We ran DFT (r2SCAN) on tetragonal BaMg$_{4}$Zn$_{9}$ in I4/mcm, #140 and found that its formation energy is -0.20 eV/atom.
We ran r2SCAN+rVV10 on Cs5BiF2 in Cmcm and found that its bismuth electric field gradient (V$_{zz}$) is -23.4 ×10²¹ V/m², its η of the EFG at Bi is 1, its Bi NQCC (absolute value) is 239 MHz, its highest pure quadrupole resonance frequency of bismuth is 36.4 MHz, its fluorine electric field gradient (V$_{zz}$) is 0.94 ×10²¹ V/m² and its η of the EFG at F is 0.23.
We ran DFT (r2SCAN) on tetragonal Ca$_{2}$NPdRu in P4/mmm, #123 and found that its mean Ca Bader volume is 12.9 Å^3, its mean Ru Bader volume is 22.9 Å^3, its mean Pd Bader volume is 30.1 Å^3 and its mean N Bader volume is 12.2 Å^3.
We ran DFT (r2SCAN) on tetragonal Al$_{4}$Ba$_{2}$In$_{3}$Sn in P$\bar{4}$m2, #115 and found that its imaginary part of the dielectric constant due to interband transitions at 0.5 eV is 33, its imaginary part of the dielectric constant due to interband transitions at 0.75 eV is 26, its imaginary part of the dielectric constant due to interband transitions at 1 eV is 20, its imaginary part of the dielectric constant due to interband transitions at 1.25 eV is 24, its imaginary part of the dielectric constant due to interband transitions at 1.5 eV is 28 and its imaginary part of the dielectric constant due to interband transitions at 2 eV is 29.
When Zr3V2Ga4 in Pnma is calculated with DFT (r2SCAN), the volume per atom is 17.5 Å³/atom. Experimentally, it has a volume of 17.62 Å³/atom (diffraction).
We ran DFT (r2SCAN) on LiAmCl4 in I41/a and found that its volume magnetization μ$_{0M}$ is 0.49 T.
We ran DFT (r2SCAN) on monoclinic Cu$_{2}$Li$_{2}$NpS$_{4}$ in C2/m, #12 and found that its formation energy is -1.22 eV/atom.
We ran DFT (r2SCAN) on hexagonal AsAuC$_{2}$Zr$_{4}$ in P$\bar{6}$m2, #187 and found that its reflection dip wavelength λ$_{dip}$ is 640 nm and its reflectivity at the dip is 27 %.